First-principles data

Within mBEEF, trigonal Rh2In2Sn [P-3m1] is found to have a density of electronic states g(E) within roughly 0.2 eV on either side of the Fermi level of 0.414 states/eV per atom.

Within revTPSS, hexagonal WMoTaC3 [P-6] is found to have a density of electronic states g(E) within roughly 0.2 eV on either side of the Fermi level of 0.394 states/eV per atom.

CdI2-type hafnium(IV) selenide (sheared by +3% between the [1-100] and [0001] axes) was studied in rVV10 (remark: without LO-TO splitting), where its ω_max(Γ) equals 206 cm-1.

monoclinic Pt3S2O2Te2 [Cm] was studied in DFT-r2SCAN, where its density of electronic states g(E) within roughly 0.4 eV on either side of the Fermi level equals 0.137 states/eV per atom, its G_VRH equals 32.94 GPa, its Hill Young's modulus EH equals 82.01 GPa, its highest Gamma-point phonon wavenumber of the calculated cell equals 402.8 cm-1, its Voigt-Reuss-Hill Poisson ratio ν_VRH equals 0.245 and its longitudinal sound velocity vl (polycrystalline) equals 3.190 km s⁻¹.

monoclinic Y4PbGe7 [Cm] was studied in DFT-r2SCAN, where its highest Gamma-point phonon wavenumber of the calculated cell equals 232.0 cm-1 and its ΔE_mix vs. Cmcm YGe2 and Cmcm YPb2 equals 73.57 meV/atom.

Within DFT-PBEsol, Pd9AlSn2 [P-3m1] is found to have a bulk modulus B of 184 GPa.

rhombohedral Cu5Sn [R32] was studied in DFT (LDA), where its density of electronic states g(E) within roughly 0.2 eV on either side of the Fermi level equals 0.275 states/eV per atom.

In experiments on BaZrO3 (cubic perovskite, Pm-3m), the highest zone-centre phonon is 516 cm⁻¹ (single crystal, infrared reflectivity with Kramers-Kronig analysis). rhombohedral BaZrO3 (barium zirconium oxide) [R-3] was studied in DFT-PBEsol (remark: without LO-TO splitting), where its ω_max(Γ) equals 642 cm-1.

Within DFT-HSE06, cubic Mn4Rh4BiSb3 [P-43m] is found to have a net magnetic moment μ of 1.32 μB/atom.

antiperovskite Ca3SnO [Pm-3m] (uniaxially strained by -3% along [111]) was studied in CHGNet 0.3.0 (machine-learned potential) (remark: without LO-TO splitting), where its ω_max(Γ) equals 170 cm-1.

In4SbN3 [Pm-3m] was studied in DFT-PBEsol, where its calculated electronic band gap equals 0.00 eV.

Within DFT-r2SCAN, monoclinic Cu2CoCrO4 [C2/m] ((001) plane strained biaxially by -2.4%) is found to have a net magnetic moment μ of 0.00 μB/atom.

MgCdZn2S4 [I-42m] (-1.5% uniaxial strain along [110]) was studied in PET-OMAD-S+D3(BJ) (machine-learned potential), where its V/N equals 20.6 A^3/atom.

Within DFT-r2SCAN, Pt2Cu3 [R-3m] (-2.4% biaxial strain in the (0001) plane) is found to have an a of 2.628 angstrom, a c-axis lattice parameter of 32.36 angstrom, a crystallographic density Dx of 14.95 g/cm^3, an average nearest-neighbour interatomic distance of 2.574 angstrom, a shortest Pt nearest-neighbour distance of 2.628 angstrom and a longest Pt–neighbour distance in the first coordination sphere of 2.681 angstrom.

tetragonal Ti4ZrC4 [I4/m] was studied in MACE-MPA-0 (machine-learned potential), where its V/N equals 11.9 A^3/atom.

rhombohedral Na2PtBr6 (disodium hexabromoplatinate) [R-3] was studied in PET-MAD-S 1.6+D3(BJ) (machine-learned potential), where its elastic stiffness coefficient c44 equals 10.60 GPa, its highest Gamma-point phonon wavenumber of the calculated cell equals 224.3 cm-1 and its Voigt-Reuss-Hill Poisson ratio ν_VRH equals 0.280.